Formula  Space group  System  Functional  Remark  Result  experimental value
AgZn  R-3m  on the lattice of CuZn  r²SCAN+rVV10  -  density of states within about 0.2 eV of the Fermi level 0.228 states/eV per atom; mean Fermi velocity 13.20 10⁵ m/s  -
InGaSe3  R3c  -  PBE  -  formation energy -0.42 eV per atom  -
ordered InP0.5As0.25Sb0.25  P-4m2  -0.75% biaxial strain in the (001) plane  HSE06  -  calculated band gap 0.42 eV  -
Nb6InPb  Pm-3  -1.5% biaxial strain in the (001) plane  PBEsol  -  calculated band gap 0.00 eV  -
RbBiO2  R-3m  -  PBEsol  -  hole mass (harmonic mean over directions) 1.728 m_e; shear modulus (Hill average) 38.24 GPa; Young's modulus (Hill average) 97.93 GPa; elastic constant C11 139.4 GPa; elastic constant C12 48.97 GPa  -
cubic perovskite barium iridate  -  -  LDA  -  density of states within about 0.2 eV of the Fermi level 0.941 states/eV per atom  -
Pb3CdSn2S6  Cmmm  -  LDA  doubtful: it includes the strain energy of another functional's geometry  formation energy -0.55 eV per atom  -
PtHg2  P4/mmm  -3% uniaxial strain along [110]  r2SCAN  without LO-TO splitting  highest zone-center phonon frequency 165 cm⁻¹  -
CdNi2O4  Fd-3m  +1.5% biaxial strain in the (110) plane  SevenNet-0 (machine-learned potential)  -  energy relative to the unstrained cell -0.717 meV/atom; mean in-plane stress, positive in tension 1.792 GPa  -
AlB5P6  P-6m2  -  HSE06  -  calculated band gap 1.01 eV  -
AlB5As6  P-6m2  -  PBE+D3(BJ)  -  bulk modulus 58 GPa  -
TiNiAl2  I4/mmm  -  PBE  -  density of states within about 0.2 eV of the Fermi level 1.030 states/eV per atom; mean Fermi velocity 2.171 10⁵ m/s; spin polarisation near the Fermi level 13.86 %; largest spin moment on one atom 0.677 μB  -
ordered GaSe0.25S0.75  P3m1  +1.6% biaxial strain in the (0001) plane, other dimensions held  PBE+D3(BJ)  -  mean distance to the nearest neighbour 2.404 Å; shortest distance from Ga to its first shell of neighbours 2.383 Å; longest distance from Ga to its first shell of neighbours 2.463 Å  -
BiSbSe2Te  R3m  -  LDA  -  bulk modulus 47 GPa  BiSbSe2Te (alloy, R-3m): bulk modulus = 46.5 GPa (high-pressure X-ray diffraction)
α-germanium  -  -  PBE  -  Vickers hardness (empirical estimate) 6.520 GPa; longitudinal speed of sound in a polycrystal 4.834 km/s; transverse speed of sound in a polycrystal 2.941 km/s; elastic Debye temperature 334.6 K  microindentation hardness = 800 kgf/mm² (single crystal), longitudinal speed of sound = 5400 m/s (low frequency), transverse speed of sound = 3.18 km/s (298 K, quasi-isotropic), Debye temperature = 370 K (diamond structure, approximate value)
InBAsBi  R3m  -  PBE+D3(BJ)  -  formation energy 0.14 eV per atom  -